First-principles data

1. Sn₂CoNi₉ [#123]: MACE-MPA-0 (machine-learned potential) volume 12.2 Å³/atom
2. CoNi₄Si₁₀ [#12], -1% strain applied along the [001] axis: PBEsol volume 12.8 Å³/atom
3. Cu₃SbSe₄ [#121]: OFR2 volume 22.3 Å³/atom; vs experimental value: volume 22.59 Å³/atom (diffraction)
4. MoRu₄Co₃ [#35], pressurized to 4.5 GPa: PET-OMat-S (machine-learned potential) volume 12.6 Å³/atom
5. C₁₇H₂₂B₁₀ [#2], pressurized to 0.5 GPa: rVV10 volume 8.7 Å³/atom; vs experimental value: C17H22B10 (P-1) at ambient pressure: volume 9.63 Å³/atom (293 K, diffraction)
6. Ba4CdO5 [I4/m]: SCAN+rVV10 volume 19.2 Å³/atom
7. FeRu₂Co₂Pt₄ [#8]: PBEsol volume 13.3 Å³/atom
8. Ag₃LaZr₂ [#123]: PBEsol volume 21.6 Å³/atom
9. wurtzite-stannite Cu₂ZnSnS₄: PET-OMat-S+D3(BJ) (machine-learned potential) volume 19.5 Å³/atom; vs experimental value: Cu2ZnSnS4 (I-4): volume 20.02 Å³/atom (293 K, diffraction)
10. Cu3AsSe4 [P-43m], -2% uniaxial strain along [001]: vdW-DF-C09 volume 21.6 Å³/atom
11. Nb₃Ru₂Mo₄ [#164]: r²SCAN volume 15.9 Å³/atom
12. MnGeI₄ [#12]: LDA volume 32.5 Å³/atom
13. CH₄N₂S [#26]: r²SCAN+D3(BJ)-ATM+SOC volume 10.7 Å³/atom
14. CdTiSeO₆ [#163]: PET-MAD-S 1.6 (machine-learned potential) volume 11.4 Å³/atom
15. MgYCu₂ [#225]: PET-OMat-S (machine-learned potential) volume 18.3 Å³/atom
16. BaNa4Y4 [I4/mmm]: PBEsol (remark: doubtful) volume 34.3 Å³/atom
17. CoIn₂SiO₆ [#146]: PBEsol volume 10.5 Å³/atom
18. NbS2 [Pa-3]: r²SCAN+D3(BJ) volume 18.5 Å³/atom
19. CdSnN₂ [#141]: mBEEF volume 13.0 Å³/atom
20. Ti₅Se₆Te₄ [#164]: r²SCAN+rVV10 volume 24.2 Å³/atom
21. B1 AgF: r²SCAN volume 14.9 Å³/atom; vs experimental value: volume 14.89 Å³/atom (diffraction)
22. Mg₂Mn₄Se₄TeS [#8]: PET-OMat-S (machine-learned potential) volume 26.5 Å³/atom
23. LaFe₄Al₈ [#139], pressurized to 5 GPa: r²SCAN volume 14.6 Å³/atom
24. AgNCO [#160]: PET-OMat-S (machine-learned potential) volume 16.0 Å³/atom
25. Ga4Al4P5As3 [Pmm2]: PET-OMat-S (machine-learned potential) volume 21.9 Å³/atom
26. ZrFeRhGa [#216]: MACE-MPA-0 (machine-learned potential) volume 15.1 Å³/atom
27. HfSHCl [#160]: HSE06+D3(BJ) volume 15.7 Å³/atom
28. Y₆RuO₁₂ [#148]: r²SCAN volume 13.4 Å³/atom
29. CaEuFe₄Si₄ [#65], -3% isotropic strain within the (010) plane: PBEsol volume 14.6 Å³/atom
30. Mn₆NiBi₂ [#189]: PET-OMat-S (machine-learned potential) (remark: doubtful: it relaxed to a cell whose proportions differ from the given one's by over 8%) volume 18.2 Å³/atom
31. Ca₆Mg₂CN [#123], pressurized to 2 GPa: BLYP volume 25.7 Å³/atom
32. VW₃Se₈ [#25], -1.5% isotropic strain within the (010) plane: r²SCAN+D3(BJ) volume 19.9 Å³/atom